Computed values

When CaH₆IrRb (P3m1) is calculated with evGW0 from PBE, the smallest direct gap from eigenvalue self-consistent GW0 is 5.67 eV. We ran DFT (PBEsol) on HgRh₂Sn (Fm-3m) and found that its net magnetic moment μ is 0.0 μB per atom. When tetragonal barium peroxide (I4/mmm) is calculated with an optimally tuned hybrid (PBE-based, with a spin-orbit correction), the theoretical Eg^dir − Eg (optimally tuned hybrid) is 0.00 eV. We ran DFT (r2SCAN) on CaGeP₂Se₆ (P2₁) and found that its net magnetic moment μ is 0.0 μB per atom. We ran r2SCAN+U on FeIn3O6 (Ia-3) and found that its effective electron mass mn* in the direction of lowest mass is 0.27 m_e, its heaviest principal electron mass is 0.27 m_e, its m*_DOS,e is 0.27 m_e, its interband spacing to the next-higher band at the electron band edge is 0.62 eV, its smallest splitting between the lowest and next conduction bands near the conduction band minimum is 0.53 eV and its abs(Ec↑ − Ec↓) is 0.00 eV. We ran r2SCAN, from the optical spectrum on CaTl₂ (P6₃/mmc) (wavelength: 633, thickness: 10) and found that its intraband plasma energy ħω_p is 2.94 eV. We ran r2SCAN+rVV10 with independent particles and r2SCAN+rVV10's gap, at long wavelengths on HfSnTe₄ (Cmc2₁) and found that its independent-particle birefringence Δn in the long-wavelength limit is 0.671 and its long-wavelength refractive index (IPA) is 3.75. We ran DFT (r2SCAN) on CsLuO₂ (P6₃/mmc) and found that its εs is 17. When BaW2TeO9 (P21) is calculated with DFT (r2SCAN), the theoretical VBM–CBM gap is 3.7 eV. When Al₄C₄Zr (P-3m1) is calculated with DFT (r2SCAN), the volume per atom is 12 A^3/atom. In experiments on Na2WO4 (Fd-3m), the highest zone-centre phonon is 925 cm⁻¹ (cubic spinel, powder, 300 K, Raman spectroscopy). When sodium tungstate (Na₂WO₄) (Fd-3m) is calculated with DFT (r2SCAN), the highest zone-centre vibrational wavenumber excluding the longitudinal-optical (LO) shift is 942 cm⁻¹, the position of the strongest Raman peak between 700 and 1400 cm⁻¹ is 942 cm⁻¹, the absolute Raman efficiency of the dominant line in the 700–1400 cm⁻¹ window is 91.8 10⁻⁹ per cm and steradian, the combined scattering efficiency of all Raman peaks from 700 to 1400 cm⁻¹ (longitudinal optical phonons omitted) is 110.1 10⁻⁹ per cm and steradian and the fraction of the full spectrum's integrated Raman intensity due to the strongest line from 700 to 1400 cm⁻¹ is 47 %. When Bi₂Zr (I4/mcm) is calculated with DFT (r2SCAN), the net magnetic moment μ is 0.0 μB per atom. We ran hybrid DFT (HSE06) on Ba₂O₅Tl₂ (Pnma) and found that its theoretical VBM–CBM gap is 1.2 eV. When S₅Sc₄Tb (R-3m) is calculated with DFT (r2SCAN), the volume per atom is 18 A^3/atom. We ran DFT (r2SCAN) on Al₃Mg₃Si₂Zn (P-62m) and found that its net magnetic moment μ is 0.0 μB per atom. When Na₃NbO₁₄P₃Sb (Cc) is calculated with DFT (r2SCAN), the volume per atom is 13 A^3/atom. We ran DFT (r2SCAN) on AgSe₂Tb (P2₁2₁2₁) and found that its volume per atom is 25 A^3/atom. Measurements on GeI2 (P-3m1) find a band gap of 2.59 eV (optical measurement). We ran hybrid DFT (HSE06) on germanium diiodide (GeI₂) (P6₃mc) and found that its theoretical VBM–CBM gap is 2.6 eV. When GeLi (P4/mmm) is calculated with DFT (PBEsol), the intrinsic resistivity at 300 K is 8 μΩ·cm. Experiment gives CsO6UV (margaritasite, P21/c) a density of 5.51 g/cm³. We ran DFT (r2SCAN) on CsO₆UV (Pbcm) and found that its D_calc is 5.16 g/cm^3, its energy relative to competing phases is 69 meV atom⁻¹ and its cohesion energy is 5.97 eV per atom. When O₆Sb₂Te (P2₁) is calculated with DFT (r2SCAN), the volume per atom is 16 A^3/atom. We ran DFT (r2SCAN) on B₂NaS₆Tl (P1) and found that its high-frequency dielectric constant ε∞ (r2SCAN) is 5.03. When AsIn₃Te₃ (Amm2) is calculated with hybrid DFT (HSE06), the volume per atom is 34 A^3/atom. We ran r2SCAN+rVV10 on Zr2NBr2 (P-3m1) and found that its formation energy is -1.7 eV per atom. We ran r2SCAN+rVV10 on selenium dibromide (SeBr₂) (Pbcn) and found that its D_calc is 4.50 g/cm^3, its energy relative to competing phases is 58 meV atom⁻¹ and its cohesion energy is 1.96 eV per atom. We ran DFT (r2SCAN) on K₂Lu₂O₆Sn (Cmcm) and found that its formation energy is -2.7 eV per atom. When La2SnPo (R-3m) (no spin) is calculated with DFT (r2SCAN), the D_calc is 6.82 g/cm^3, the cohesion energy is 4.61 eV per atom and the DOS at EF is 0.107 per eV per atom. We ran rev-vdW-DF2 on Al₂Ba₂GeSi (Pmm2) and found that its formation energy is -0.5 eV per atom. When AsI3 (P63/mmc) is calculated with r2SCAN+D4, the net magnetic moment μ is 0.0 μB per atom. We ran DD-r2SCANH with spin-orbit coupling on potassium tribromide (KBr₃) (Pbca) and found that its theoretical VBM–CBM gap is 4.3 eV. When PRuTh (Pnma) is calculated with r2SCAN, for the best-conducting or the mean polarisation (remark: above a zero of ε1 at 0.53 eV that is too damped to count), the ħω_p of the lowest plasmon (most conductive polarisation or polarisation average) is 16.64 eV. When BiNa₂S₄Sb (P2/m) is calculated with hybrid DFT (HSE06), the theoretical VBM–CBM gap is 1.6 eV.